| Crystal | Space group | System | experimental value | Functional | Volume per atom [A^3/atom] |
|---|---|---|---|---|---|
| ZnAl2O4 spinel | Fd-3m | -0.75% uniaxial strain along [111] | unstrained ZnAl2O4 (Fd-3m): volume 9.44 Å³/atom (diffraction) | mBEEF | 9.4 |